CoP3 (Im-3): theory against experiment

Formation energy. Calculations give -0.492 eV/atom with MACE-MPA-0 (a learned potential that was trained on PBE), at its own relaxed structure and not DFT's, -0.449 eV/atom with rVV10, -0.574 eV/atom with vdW-DF-cx, -0.479 eV/atom with revPBE, -0.486 eV/atom with HSE06, -0.49 eV/atom with PBE0, -0.537 eV/atom with PBE, -0.563 eV/atom with HSEsol, -0.606 eV/atom with PBE+D3, -0.666 eV/atom with LDA, -0.458 eV/atom with RPBE, -0.626 eV/atom with PBEsol, -0.511 eV/atom with r2SCAN and -0.55 eV/atom with r2SCAN+D3. In the lab it is -48.9 kcal/mol, or -0.53 eV/atom (formation enthalpy, 298 K), -64 kcal/mol, or -0.694 eV/atom (formation enthalpy, 298 K), -204.7 kJ/mol, or -0.5304 eV/atom (formation enthalpy, 298 K, relative to white phosphorus) and -65 kcal/mol, or -0.705 eV/atom (formation enthalpy, 298 K).

Density. Calculations give 4.46 g/cm³ with r2SCAN+rVV10, 4.383 g/cm³ with PBE, 4.44 g/cm³ with r2SCAN, 4.5 g/cm³ with HSE06 and 4.48 g/cm³ with r2SCANh. In the lab it is 4.41 g/cm³ (skutterudite, 298 K, X-ray density) and 4.407 g/cm³ (x-ray).

Bulk modulus. Calculations give 170 GPa with revPBE+D3, 167 GPa with PBEsol, 140 GPa with BEEF-vdW, 175 GPa with LDA, 152 GPa with r2SCAN, Reuss's bound at 300 K, 160 GPa with HSE06, 161 GPa with PBE0, 149 GPa with RPA, on the r2SCAN structure, 133 GPa with B3LYP, 151 GPa with MS2, 158 GPa with r2SCAN, 127 GPa with PET-MAD, Reuss's bound at 300 K, on a structure that the potential relaxed and DFT didn't, 128 GPa with LAK and 150 GPa with PBE. Measurements give 152 GPa (skutterudite).

Lattice constant a. Calculations give 7.657 Å with HSE06, 7.654 Å with revTPSS, 7.709 Å with rev-vdW-DF2, 7.627 Å with AM05, 7.64 Å with PBEsol, 7.664 Å with r2SCAN+D4, 7.593 Å with LDA, 7.655 Å with PBE0, 7.675 Å with r2SCAN+rVV10, 7.667 Å with r2SCANh, 7.69 Å with r2SCAN, 7.757 Å with revPBE, 7.721 Å with PBE and 7.882 Å with BLYP. Measurements give 7.707 Å, 7.711 Å (diffraction), 7.705 Å (skutterudite) and 7.706 Å (skutterudite).

Band gap. Calculations give 0.00 eV with optB88-vdW, 0.17 eV with LAK, on the r2SCAN structure, 0.00 eV with PBE, 0.00 eV with PBEsol with its own U and V, on the r2SCAN structure, 0.00 eV with rVV10, 0.00 eV with r2SCAN, 0.00 eV with PBEsol, 0.65 eV with PBE0, 0.00 eV with PBE+D3, 0.00 eV with HSE06+D3, 0.19 eV with HSE06, 0.00 eV with revPBE+D3, 0.00 eV with LDA and 0.00 eV with GLLB-SC, on the r2SCAN structure. Measurements give 0.43 eV (skutterudite, 298 K) and 0.45 eV (optical gap, at an unstated temperature).

Volume. Calculations give 14.38 Å³/atom with PET-OMat (a learned potential that was trained on PBE), at its own relaxed structure and not DFT's, 14 Å³/atom with r2SCAN+D3, 14.27 Å³/atom with vdW-DF3-opt2, 14.66 Å³/atom with RPBE, 13.68 Å³/atom with LDA, 14.7 Å³/atom with LAK, 14.39 Å³/atom with PBE, 13.93 Å³/atom with PBEsol, 14.02 Å³/atom with PBE0, 14.21 Å³/atom with r2SCAN, 14.58 Å³/atom with revPBE, 13.87 Å³/atom with AM05, 14.32 Å³/atom with rev-vdW-DF2 and 14.09 Å³/atom with r2SCANh. Measurements give 14.33 Å³/atom (diffraction).